First-principles data

According to HSE06, YNbO4 (P2/c) has a computed band gap Eg of 4.96 eV. Experiment gives YNbO4 (C2/c) an optical gap of 4.4 eV (at an unstated temperature, from Tauc plots of transmittance, on a single crystal).

According to HISS, a (101̄1) slab of platinum palladium silicide Pt₂PdSi₄ (R3̄m, no. 166) (9.9 Å thick layer) has a computed band gap Eg of 0.00 eV.